MnNi2Sb [P4/mmm, tetragonal], P4/mmm ordering, 33% unlike pairs | PBEsol | magnetic moment: 1.0 μB per atom [measured: MnNi2Sb (L21, Fm-3m): saturation moment per atom 0.88 μB (spontaneous magnetisation at 4.2 or 5 K)]
Gd3AlC [Pm-3m, cubic], under biaxial strain of -0.5% in the (001) plane | revPBE | magnetic moment: 4.3 μB per atom
MnCuAlSn [P4mm, tetragonal], under biaxial strain of +3.6% in the (001) plane | PBE | magnetic moment: 0.0 μB per atom
Ni2Ti2O7 [C2/m, monoclinic] | PBE+U | magnetic moment: 0.0 μB per atom
Mn2PCl [Cm, monoclinic] | PBEsol | magnetic moment: 0.0 μB per atom
DyPtBi [F-43m] | PBE | magnetic moment: 1.7 μB per atom
RuFe [Cmmm, orthorhombic], pressurized to 4 GPa | PBEsol | magnetic moment: 1.6 μB per atom
ordered MnSe0.5Te0.5 [Cm, monoclinic], under biaxial strain of +2% in the (010) plane | AM05 | magnetic moment: 0.0 μB per atom
VNiP [F-43m] | r2SCAN | magnetic moment: 0.7 μB per atom
BaGdGe [Pnma, orthorhombic] | PBE+U | magnetic moment: 2.7 μB per atom
Ba4MoMn3O12 [Im-3m, cubic] | r2SCAN | magnetic moment: 0.6 μB per atom
Sr2FeB2O6 [P21/c, monoclinic] | r2SCAN | magnetic moment: 0.4 μB per atom
Fe4CoPtNi4 [Pm, monoclinic] | r2SCAN | magnetic moment: 1.6 μB per atom
VO2 [I41/amd], at 3 GPa | PBEsol | magnetic moment: 0.3 μB per atom
Na2MnV2O7 [P-421m, tetragonal] | PBE+U | magnetic moment: 0.4 μB per atom
C14 ZrMn2 [P63/mmc, hexagonal] | WC (remark: doubtful) | magnetic moment: 0.3 μB per atom
Nb3VO8 [Cmmm] | rSCAN | magnetic moment: 0.3 μB per atom
LuVHg [Fmm2, orthorhombic], under biaxial strain of -3% in the (010) plane | PBE | magnetic moment: 0.0 μB per atom
MnCoNi6 [P4/mmm, tetragonal] | PBEsol | magnetic moment: 1.1 μB per atom
Cs2KMn3F9 [R3m, rhombohedral] | r2SCAN | magnetic moment: 0.3 μB per atom
MnCo3 [R-3m, rhombohedral], under biaxial strain of -0.5% in the (0001) plane | PBE | magnetic moment: 2.0 μB per atom [measured: unstrained Co0.75Mn0.25 (alloy, Fm-3m): saturation moment per atom 0.5 μB (magnetisation)]
Ca2CoAl3O8 [P21, monoclinic] | r2SCAN | magnetic moment: 0.0 μB per atom
CrPtSe4 [P-3m1] | PBEsol | magnetic moment: 0.4 μB per atom
VNBr [P-3m1], on the lattice of TaNBr | PBE+D3(BJ) | magnetic moment: 0.3 μB per atom